Task: estimate the r2SCAN result for alpha-PbO2-type MgH2 (Pca2₁ before geometry optimization).
Answer: static dielectric constant κ 9.9

Q: What does LDA give for In2Si3O9 (P6_3/mcm, #193)?
A: The formation enthalpy is -2.65 eV atom⁻¹.

Q: What does PBE give for Heusler LuCu2In (Fm-3m) (at 10 GPa)?
A: The lowest zone-center optical phonon frequency (negative if imaginary) is 138.5 cm⁻¹.

Q: What does PBE give for FeCoNi2B2 (iron cobalt nickel boride) (Fmm2, #42)?
A: The magnetization M is 0.54 μB/atom.

Task: estimate the PBEsol result for Y3ScIn4Ga4N12 (P3m1) (on the lattice of Y3ScIn4Al4N12).
Answer: calculated E_g^dir 1.503 eV

Task: estimate the r2SCAN result for alpha-NaS (remark: doubtful: it includes the strain energy of another functional's geometry).
Answer: formation enthalpy -1.02 eV atom⁻¹
Experiment gives it a formation enthalpy of -94.9 kcal/mol for Na2S2 (298 K).

Q: What does SevenNet-l3i5 (machine-learned potential) give for Zr5Al2C3 (zirconium aluminum carbide) (R-3m, #166)?
A: The lowest zone-center optical phonon frequency (negative if imaginary) is 53.39 cm⁻¹.

Task: estimate the PBE result for AgCu3Ni2Sn2 intermetallic (Amm2, #38).
Answer: lattice parameter a 4.389 Å, lattice constant b 5.699 Å, cell parameter along the c axis 9.478 Å, density ρ 9.153 g cm⁻³, mean NN distance 2.642 Å and smallest first-neighbour distance of copper 2.570 Å

Q: What does LAK give for Ba3TaZr2O9 (barium tantalum zirconium oxide) (P4/mmm, #123) (remark: doubtful)?
A: The DOS within ~0.4 eV of E_F is 0.157 states/eV per atom.

Task: estimate the PBEsol result for B20 NiSi.
Answer: V/N 11.1 Å^3/atom
Experiment gives NiSi (Pnma) a volume of 12.09 Å³/atom (diffraction).

Task: estimate the MACE-MPA-0 (machine-learned potential) result for B1 ScSe (+2.4% [111] uniaxial strain, lateral dimensions fixed).
Answer: lowest zone-center optical phonon frequency (negative if imaginary) 179.9 cm⁻¹

Q: What does LDA give for WMoTe4 (P-6m2) (remark: doubtful)?
A: The hole eff. mass (directional harmonic avg.) is 0.545 m_e.

Q: What does PBEsol give for Na3Cl2Br (I4/mmm, #139) ((110) plane strained biaxially by +3%)?
A: The static dielectric constant κ is 7.8.

Task: estimate the rev-vdW-DF2 result for Ba2TaRuO6 (barium tantalum ruthenium oxide) (P4/mmm, #123).
Answer: magnetization M 0.08 μB/atom

Q: What does PET-MAD-S 1.6 (machine-learned potential) give for KInSn intermetallic (F-43m, #216)?
A: The compression modulus is 26 GPa.

Task: estimate the WC result for In3Al intermetallic (P4/mmm, #123).
Answer: V/N 23.8 Å^3/atom

Q: What does PET-OMat-S (machine-learned potential) give for MnPdTi2O6 (manganese palladium titanium oxide) (R3, #146)?
A: The Voigt–Reuss–Hill shear modulus is 59.90 GPa, the modulus of elasticity (Hill average) is 159.7 GPa, the C11 is 266.8 GPa, the C12 is 139.3 GPa, the C13 is 106.4 GPa and the C33 is 216.6 GPa.

Q: What does r2SCAN+D4 give for CdSi2 (cadmium silicide) (R-3m, #166)?
A: The DOS within ~0.2 eV of E_F is 0.301 states/eV per atom.

Q: What does PBEsol give for trigonal Te (P3_121, #152)?
A: The compression modulus is 37 GPa.
In experiments on Te (P3121), the bulk modulus is 23.3 GPa (298 K).

Task: estimate the PBEsol result for Cu3In2GaSe6 (copper indium gallium selenide) (P-4m2, #115).
Answer: formation enthalpy -0.42 eV atom⁻¹

Task: estimate the rigid-ion Morse (force field) result for cubic CaTiO3.
Answer: V/N 11.4 Å^3/atom
Experimentally, CaTiO3 (Pnma) has a volume of 11.17 Å³/atom (diffraction).

Q: What does r2SCAN+rVV10 give for WZrS3Se (P3m1, #156) ((0001) plane strained biaxially by -1.2%) (remark: doubtful)?
A: The DOS within ~0.2 eV of E_F is 0.202 states/eV per atom.

Task: estimate the PET-OMAD-S (machine-learned potential) result for GeTi2SnS6 (P4/mmm, #123).
Answer: formation enthalpy -0.58 eV atom⁻¹

Task: estimate the r2SCAN+rVV10 result for LaLuAl2O6 (lanthanum lutetium aluminum oxide) (I-42m, #121) (+2% axial strain in the [110] direction) (remark: doubtful).
Answer: hole eff. mass (directional harmonic avg.) 3.057 m_e